First-principles data

Hg3Se2Te (P3m1) / PET-OMat-S (machine-learned potential) / elastic constant C44 11.52 GPa / Poisson's ratio (Hill average) 0.338 / longitudinal speed of sound in a polycrystal 2.724 km/s / transverse speed of sound in a polycrystal 1.347 km/s / elastic Debye temperature 140.6 K
rhombohedral Au1 Ga1 S2 (R-3m) / PET-OMAD-S (machine-learned potential) / elastic constant C44 6.39 GPa / Poisson's ratio (Hill average) 0.385
Nb6TaZn (I4/mmm) / PET-OMat-S (machine-learned potential) / elastic constant C44 9.40 GPa / Poisson's ratio (Hill average) 0.446 / longitudinal speed of sound in a polycrystal 4.368 km/s / transverse speed of sound in a polycrystal 1.367 km/s / elastic Debye temperature 177.1 K
rhombohedral C1 Cu1 N1 Te1 (R3m) / PET-OMAD-S (machine-learned potential) / elastic constant C44 6.33 GPa / Poisson's ratio (Hill average) 0.359 / longitudinal speed of sound in a polycrystal 3.876 km/s / transverse speed of sound in a polycrystal 1.816 km/s / elastic Debye temperature 214.3 K
rhombohedral In4 Se3 (R-3m) / PET-MAD-S 1.6 (machine-learned potential) / elastic constant C44 19.85 GPa / Poisson's ratio (Hill average) 0.314 / longitudinal speed of sound in a polycrystal 3.285 km/s / transverse speed of sound in a polycrystal 1.711 km/s / elastic Debye temperature 191.8 K; vs measured: In4 Se3 (Pnnm): Poisson's ratio = 0.25 (powder, ultrasonic sound velocities), longitudinal speed of sound = 3.15 km/s (polycrystal, ultrasonic measurement), transverse speed of sound = 1.81 km/s (polycrystal, ultrasonic measurement), Debye temperature = 198 K (from elastic constants, ultrasonic pulse-echo)
cubic Al2 Co1 Fe1 (Fm-3m), under 5 GPa / r²SCAN / elastic constant C44 171.3 GPa / Poisson's ratio (Hill average) 0.219 / longitudinal speed of sound in a polycrystal 8.164 km/s / transverse speed of sound in a polycrystal 4.896 km/s / elastic Debye temperature 723.5 K
rhombohedral Cd1 In1 Sb1 Se1 (R3m) / r²SCAN / elastic constant C44 16.74 GPa / Poisson's ratio (Hill average) 0.315 / longitudinal speed of sound in a polycrystal 3.609 km/s / transverse speed of sound in a polycrystal 1.874 km/s / elastic Debye temperature 196.2 K
tetragonal Sb1 Sc2 Se1 (P4/mmm) / PET-OMAD-S (machine-learned potential) / elastic constant C44 29.46 GPa / Poisson's ratio (Hill average) 0.264 / longitudinal speed of sound in a polycrystal 5.023 km/s / transverse speed of sound in a polycrystal 2.844 km/s / elastic Debye temperature 335.0 K
tetragonal Mo1 Nb1 O4 (P-421m) / GGA-PBEsol / elastic constant C44 107.5 GPa / Poisson's ratio (Hill average) 0.313 / longitudinal speed of sound in a polycrystal 8.190 km/s / transverse speed of sound in a polycrystal 4.273 km/s / elastic Debye temperature 634.8 K
trigonal Ca2 Mn1 O3 (P-3m1) / HSE / elastic constant C44 65.58 GPa / largest spin moment on one atom 4.496 μB / Poisson's ratio (Hill average) 0.278 / longitudinal speed of sound in a polycrystal 7.388 km/s / transverse speed of sound in a polycrystal 4.096 km/s / elastic Debye temperature 581.4 K
CsNaS (R-3m) / PET-OMAD-S (machine-learned potential) / elastic constant C44 11.12 GPa / Poisson's ratio (Hill average) 0.273 / longitudinal speed of sound in a polycrystal 2.642 km/s / transverse speed of sound in a polycrystal 1.475 km/s / elastic Debye temperature 151.9 K
trigonal Na2 S3 Se1 Ta2 (P3m1) / PET-OMat-S (machine-learned potential) / elastic constant C44 39.12 GPa / Poisson's ratio (Hill average) 0.258 / longitudinal speed of sound in a polycrystal 4.572 km/s / transverse speed of sound in a polycrystal 2.610 km/s / elastic Debye temperature 325.9 K
rhombohedral As2 In5 N3 (R3m) / PET-OMat-S (machine-learned potential) / elastic constant C44 26.90 GPa / Poisson's ratio (Hill average) 0.338 / Vickers hardness (empirical estimate) 4.030 GPa / longitudinal speed of sound in a polycrystal 4.223 km/s / transverse speed of sound in a polycrystal 2.089 km/s / elastic Debye temperature 253.9 K
rhombohedral ordered Na0.8Li0.2I (R-3m) / MACE-MPA-0 (machine-learned potential) / elastic constant C44 9.29 GPa / Poisson's ratio (Hill average) 0.280 / longitudinal speed of sound in a polycrystal 2.692 km/s / transverse speed of sound in a polycrystal 1.489 km/s / elastic Debye temperature 153.4 K
trigonal O1 Sn2 V6 (P-3m1) / MACE-MPA-0 (machine-learned potential) (remark: doubtful: it relaxed to a cell whose proportions differ from the given one's by over 8%) / elastic constant C44 56.24 GPa / Poisson's ratio (Hill average) 0.324 / longitudinal speed of sound in a polycrystal 5.088 km/s / transverse speed of sound in a polycrystal 2.597 km/s / elastic Debye temperature 347.6 K
tetragonal Ag1 As2 Ga3 Te2 (P-4m2) / BLYP / elastic constant C44 24.52 GPa / Poisson's ratio (Hill average) 0.275 / longitudinal speed of sound in a polycrystal 3.635 km/s / transverse speed of sound in a polycrystal 2.025 km/s / elastic Debye temperature 217.3 K
trigonal Ba1 Li2 Se2 (P-3m1) / PET-OMat-S+D3(BJ) (machine-learned potential) / elastic constant C44 27.18 GPa / Poisson's ratio (Hill average) 0.240 / longitudinal speed of sound in a polycrystal 3.997 km/s / transverse speed of sound in a polycrystal 2.338 km/s / elastic Debye temperature 265.2 K
2H-YCuO2 / PET-OMAD-S (machine-learned potential) / elastic constant C44 37.27 GPa / Poisson's ratio (Hill average) 0.307
tetragonal Ge1 Mn2 Rh1 (P4/mmm) / PET-OMat-S (machine-learned potential) / elastic constant C44 87.48 GPa / Poisson's ratio (Hill average) 0.282 / longitudinal speed of sound in a polycrystal 4.692 km/s / transverse speed of sound in a polycrystal 2.587 km/s / elastic Debye temperature 362.8 K
tetragonal Au2 V3 (I4/mmm) / SevenNet-l3i5 (machine-learned potential) (remark: doubtful: it relaxed to a cell whose proportions differ from the given one's by over 8%) / elastic constant C44 69.01 GPa / Poisson's ratio (Hill average) 0.400 / longitudinal speed of sound in a polycrystal 4.534 km/s / transverse speed of sound in a polycrystal 1.849 km/s / elastic Debye temperature 251.0 K
hexagonal Ag2 As1 Ba2 P1 (P-6m2) / PET-MAD-S 1.6 (machine-learned potential) / elastic constant C44 30.82 GPa / Poisson's ratio (Hill average) 0.232 / longitudinal speed of sound in a polycrystal 4.008 km/s / transverse speed of sound in a polycrystal 2.368 km/s / elastic Debye temperature 260.5 K
rhombohedral Cd5 Hg1 S4 Te2 (R3) / PET-MAD-S 1.6+D3(BJ) (machine-learned potential) / elastic constant C44 11.25 GPa / Poisson's ratio (Hill average) 0.376 / longitudinal speed of sound in a polycrystal 3.490 km/s / transverse speed of sound in a polycrystal 1.557 km/s / elastic Debye temperature 172.2 K
tetragonal ordered Sc0.6In0.4N (I4/mmm) / PET-OMAD-S (machine-learned potential) / elastic constant C44 120.3 GPa / Poisson's ratio (Hill average) 0.236 / longitudinal speed of sound in a polycrystal 7.509 km/s / transverse speed of sound in a polycrystal 4.417 km/s / elastic Debye temperature 641.1 K
tetragonal Ga1 Ni1 Pt2 (P4/mmm) / MACE-MPA-0 (machine-learned potential) / elastic constant C44 87.49 GPa / Poisson's ratio (Hill average) 0.336 / longitudinal speed of sound in a polycrystal 4.391 km/s / transverse speed of sound in a polycrystal 2.182 km/s / elastic Debye temperature 302.1 K